WC-type NbN in P-6m2 | optB88-vdW | lowest optical phonon at the zone centre (negative if imaginary) 494.2 cm⁻¹
Na3ClI2 in P-3m1, No. 164, -1.5% isotropic strain within the (0001) plane | GW (G0W0@LDA) | computed band gap 5.14 eV
Ti2W2CoCu3 in I4mm, No. 107 | PBE | energy of formation 0.07 eV/atom
Al2NP in R3m, +1% biaxial strain in the (11-20) plane | PBEsol | strain normal to the (11-20) plane -0.648 %
Na2LiBiO4 in P-6m2, No. 187 | r²SCAN (remark: doubtful) | density of states within about 0.2 eV of the Fermi level 0.294 states/eV per atom
CSi3O8 in C2/m, No. 12 | GW (G0W0@PBEsol) | computed smallest direct gap 5.127 eV
CoPt2Ni in Cmmm, No. 65, -0.75% isotropic strain within the (100) plane | PBEsol (remark: not the ground state) | volume 12.8 Å³/atom
TaPO in P21/c | r²SCAN | density of states within about 0.4 eV of the Fermi level 0.315 states/eV per atom
SrCaZr2O6 in Fm-3m | MACE-MPA-0 (machine-learned potential) | energy of formation -3.29 eV/atom
Ti2Pt3Se10 in P-3m1, No. 164 | PBE+D3(BJ) | lattice constant a 3.676 Å | lattice constant c 26.36 Å | density 7.919 g/cm³ | mean distance to the nearest neighbour 2.535 Å | shortest distance from Se to its first shell of neighbours 2.501 Å | longest distance from Se to its first shell of neighbours 2.592 Å
NiSi (nickel monosilicide) in Pmmn, No. 59, ε_[010] = +0.5%, uniaxial | PBEsol | lattice constant a 2.951 Å | lattice constant b 3.280 Å | lattice constant c 4.676 Å | density 6.369 g/cm³ | mean distance to the nearest neighbour 2.333 Å | shortest distance from Si to its first shell of neighbours 2.333 Å; vs measured: NiSi (Pmmn): a = 3.021 Å (synchrotron powder XRD, on the paper's own axes); unstrained NiSi (B31 (MnP type), Pnma): density = 5.86 g/cm³
ZrTa2C3 in C2/m, No. 12 | LDA (remark: doubtful: it includes the strain energy of another functional's geometry) | energy of formation -0.78 eV/atom
3R graphite (carbon), relaxed from R-3m polymorph 1 | rev-vdW-DF2 | shear modulus (Hill average) 115.8 GPa | Young's modulus (Hill average) 279.4 GPa | energy relative to the diamond structure -42.38 meV/atom | Poisson's ratio (Hill average) 0.207; vs measured: C (diamond, Fd-3m): shear modulus = 540 GPa (298 K, polycrystalline average), Young's modulus = 1100 GPa (bulk), Poisson's ratio = 0.07 (CVD)
Sr3P2O8 in R-3m, No. 166, in the Ba3P2O8 lattice | PBEsol | computed band gap 4.62 eV
PrTiO2S in P4/mmm, No. 123 | PBE (remark: not the ground state) | volume 15.2 Å³/atom
sulvanite-type copper tantalum sulfide | PBEsol (remark: without LO-TO splitting) | top optical phonon 414 cm-1; vs measured: Cu3TaS4 (P-43m): highest zone-centre phonon = 413 cm⁻¹ (nanostructure, Raman)